trigonal Co2Zn2Ge (space group P-3m1, trigonal) (-2.4% uniaxial strain along [11-20], other dimensions held) was studied in DFT (r2SCAN), where its lowest optical phonon frequency at Γ (imaginary shown as negative) equals 118.7 1/cm. Within vdW-DF-C09, monoclinic ScGa2AlSb4 (space group C2/m, monoclinic) is found to have an enthalpy of formation of -0.17 eV/atom. Within hybrid DFT (HSE06), trigonal ordered Ga0.5Al0.5As0.25Sb0.75 (space group P3m1, trigonal) (remark: doubtful: it includes the strain energy of another functional's geometry) is found to have an enthalpy of formation of -0.28 eV/atom. trigonal Ge2NiF6 (space group P-3, trigonal) was studied in rVV10 (remark: doubtful: the cell may not be fully relaxed; without LO-TO splitting), where its highest optical phonon frequency at Γ equals 437 1/cm. Within PBEsol+D3(BJ), rhombohedral ordered Mg0.5Zn0.5S (space group R3m, rhombohedral) (-4.5% biaxial strain in the (0001) plane, other dimensions held) is found to have a total energy per atom referenced to zero strain of 45.08 meV/atom and an average in-plane stress (tensile positive) of -8.532 GPa. Within r2SCAN+D3(BJ), Sn2SSe3 (space group C2/m) is found to have an atomic volume of 25.6 Å³ per atom. Within DFT (PBEsol), CuNiSn4 (space group R-3m) is found to have a bulk modulus B0 of 84 GPa. trigonal Ir2Ni (space group P-3m1, trigonal) was studied in DFT (PBEsol), where its mean density of states in a window of roughly ±0.2 eV centred on EF equals 1.303 states/eV per atom, its average electron speed at the Fermi level equals 3.899 10⁵ m/s and its largest on-site spin moment equals 0.081 Bohr magnetons. Within hybrid DFT (HSE06), hexagonal Hf2CP (space group P6_3/mmc, hexagonal) is found to have a mean density of states in a window of roughly ±0.2 eV centred on EF of 0.313 states/eV per atom. tetragonal BaMg3La2 (space group P4/mmm, tetragonal) was studied in WC, where its mean density of states in a window of roughly ±0.4 eV centred on EF equals 0.948 states/eV per atom. Experimentally, In0.2Al0.8N (alloy, P63mc) has a band gap of 4.24 eV (film, along c, 300 K, spectroscopic ellipsometry). Within DSH, rhombohedral ordered In0.2Al0.8N (space group R-3m, rhombohedral) (+1.6% biaxial strain in the (0001) plane) (remark: doubtful: differences from other cells or methods may come from unequal k-meshes, smearings or other settings) is found to have a computed band gap of 4.58 eV. Within MACE-MPA-0 (machine-learned potential), cubic TiPdNiSn (space group F-43m, cubic) is found to have an atomic volume of 15.7 Å³ per atom. trigonal MgZn5S3Te3 (space group P3m1, trigonal) was studied in DFT (r2SCAN), where its hole conductivity effective mass (directional harmonic mean) equals 0.371 m_e. cubic Fe2Pd (space group Fd-3m, cubic) was studied in hybrid DFT (HSE06) (remark: doubtful), where its bulk modulus B0 equals 150 GPa. Within DFT (PBEsol), orthorhombic NbNi2 (space group Cmcm, orthorhombic) (+1.6% biaxial strain in the (001) plane, other dimensions held) is found to have a lowest optical phonon frequency at Γ (imaginary shown as negative) of 69.56 1/cm. trigonal Al3P2As (space group P3m1, trigonal) (+0.75% biaxial strain in the (0001) plane) was studied in GFN1-xTB (tight binding), where its total energy per atom referenced to zero strain equals 1.083 meV/atom and its average in-plane stress (tensile positive) equals 1.056 GPa. Within DFT (PBEsol), rhombohedral MoCu4 (space group R-3m, rhombohedral) (on the lattice of MoPd4) (remark: without LO-TO splitting) is found to have a highest optical phonon frequency at Γ of 163 1/cm. zinc-blende InSb (space group F-43m) (+2% uniaxial strain along [110], other dimensions held) was studied in DFT (PBEsol), where its lowest optical phonon frequency at Γ (imaginary shown as negative) equals 167.4 1/cm. Within DFT (r2SCAN), tetragonal MoRh2Al (space group P4/mmm, tetragonal) is found to have an orientationally averaged unscreened plasma frequency of 5.249 eV, an in-plane Drude plasma frequency of 5.380 eV, a c-axis Drude plasma frequency of 4.975 eV, a ρ × λ (directional average) of 13.55 10⁻¹⁶ Ω m², a product of resistivity and electron mean free path in the ab plane of 12.75 10⁻¹⁶ Ω m² and a ρ0λ along c of 15.50 10⁻¹⁶ Ω m². Within DFT (r2SCAN), rhombohedral LaLuSbTe (space group R3m, rhombohedral) is found to have a mass per unit volume of 7.508 g/cm^3, an average distance from each atom to its closest neighbor of 3.079 Å, a lattice parameter a of 4.436 Å, a c lattice constant of 21.93 Å and a Lu-site bond length averaged over the 6 nearest neighbours of 3.056 Å. GeAlSbSe (space group P3m1) was studied in PBEsol+D3(BJ), where its atomic volume equals 25.5 Å³ per atom. Within hybrid DFT (HSE06), trigonal CsYCdCl6 (space group P312, trigonal) is found to have an enthalpy of formation of -2.02 eV/atom. tetragonal ZrS (space group P4/nmm, tetragonal) (+0.8% biaxial strain in the (110) plane) was studied in DFT (PBEsol), where its mean density of states in a window of roughly ±0.2 eV centred on EF equals 0.677 states/eV per atom, its total energy per atom referenced to zero strain equals 2.409 meV/atom and its average in-plane stress (tensile positive) equals 2.616 GPa. Ti6ReMoNi4 (space group I4/mmm) was studied in optB88-vdW, where its enthalpy of formation equals -0.38 eV/atom.